Simulation summary

DFT (LDA) gives NiCoB (space group Fmmm) (at 16 GPa) a net moment of 0.18 μB per atom.
GFN1-xTB (tight binding) predicts that MoW3S8 (space group Pmm2) (-2.4% biaxial strain in the (010) plane) has a volume of 16.5 Å³ per atom.
SevenNet-l3i5 (machine-learned potential) predicts that hexagonal MoP (-1% biaxial strain in the (10-10) plane) has a lowest optical phonon at the zone centre (negative if imaginary) of 343.0 cm⁻¹.
PBEsol0 gives Zn4MgO5 (space group R3m) (+0.5% biaxial strain in the (0001) plane) a theoretical smallest direct gap of 3.302 eV. Measurements on Zn0.8Mg0.2O (alloy, Fm-3m) find a smallest direct gap of 4.73 eV (film, abstract says band gap).
DFT-PBEsol gives Zr3Si3N8 (space group R-3m) (+0.5% uniaxial strain along [11-20]) a lattice constant a of 5.876 Å, a lattice constant c of 15.19 Å, a density of 5.135 g/cm³, a mean distance to the nearest neighbour of 1.968 Å, a shortest distance from Zr to its first shell of neighbours of 2.016 Å and a longest distance from Zr to its first shell of neighbours of 2.187 Å.
PBE+U predicts that Zn2CoK2O4 (space group C2/c) has a largest spin moment on one atom of 2.640 μB.
DFT-r2SCAN gives ReMo (space group Cmm2) a density of states within about 0.2 eV of the Fermi level of 0.840 states/eV per atom.
RPBE predicts that Ta3HfC4 (space group Pm-3m) (at 2.5 GPa) has a volume of 11.6 Å³ per atom.
DFT-PBEsol predicts that chalcopyrite AgGaS2 (space group I-42d) (at 1 GPa) has a volume of 20.7 Å³ per atom. When AgGaS2 (I-42d) at ambient pressure is measured, the volume is 21.30 Å³/atom (diffraction).
DFT (LDA) predicts that GaIn5N6 (space group P31m) (+1% uniaxial strain along [1-100]) has a lattice constant a of 6.011 Å, a lattice constant c of 5.563 Å, a density of 6.991 g/cm³, a mean distance to the nearest neighbour of 2.052 Å, a shortest distance from In to its first shell of neighbours of 2.120 Å and a longest distance from In to its first shell of neighbours of 2.169 Å.
GW (G0W0 from PBE) gives Al2AsSb (space group P3m1) (+2% uniaxial strain along [1-100]) a theoretical band gap of 1.09 eV.
HSE03 predicts that TiHf2S6 (space group C2/m) has a theoretical smallest direct gap of 1.045 eV.
DFT-PBEsol gives a two-dimensional crystal of Ga2TeSe (-0.5% biaxial strain in its plane) an energy relative to the unstrained cell of 0.638 meV/atom and a mean in-plane stress, positive in tension of -0.403 N/m.
DFT (LDA) gives Al2BiLuO6 (space group P4/mmm) a density of 8.986 g/cm³, a mean distance to the nearest neighbour of 1.973 Å, a lattice constant a of 3.665 Å, a lattice constant c of 7.344 Å and a mean distance from the Lu site to its 12 nearest neighbours of 2.557 Å.
DFT-PBEsol gives As2GaAlN4 (space group P3m1) (on the lattice of In2GaAlN4) a density of states within about 0.2 eV of the Fermi level of 0.258 states/eV per atom.
DFT-r2SCAN predicts that a two-dimensional crystal of Bi2Se3 has an electron affinity of 5.02 eV.
DFT-PBEsol gives TlScTe2 (space group I4/mcm) a mean electron mass of 0.45 electron masses.
DFT-PBEsol gives SnLu2SrO6 (space group R32) (on the lattice of SrSc2SnO6) a theoretical band gap of 0.76 eV.
DFT-PBE predicts that AlSc2YN4 (space group P4mm) has an energy of formation of -1.50 eV per atom.
GW (G0W0 from PBE) predicts that GaAl2P3 (space group Cc) (-1.5% biaxial strain in the (001) plane) has a theoretical smallest direct gap of 2.576 eV.
DFT (LDA) predicts that SnSi5 (space group P3m1) has a lowest optical phonon at the zone centre (negative if imaginary) of 69.98 cm⁻¹.
r²SCAN+SOC predicts that SnWO5 (space group Pmc21) (+2% uniaxial strain along [001], other dimensions held) has a mean electron mass of 1.23 electron masses.
DFT-PBEsol predicts that RuCoNiSi6 (space group Imm2) (+4.5% shear strain between [100] and [001]) has a density of states within about 0.2 eV of the Fermi level of 0.336 states/eV per atom.
DFT-PBE gives a two-dimensional crystal of NbSSe (+3% biaxial strain in its plane) a theoretical band gap of 0.00 eV.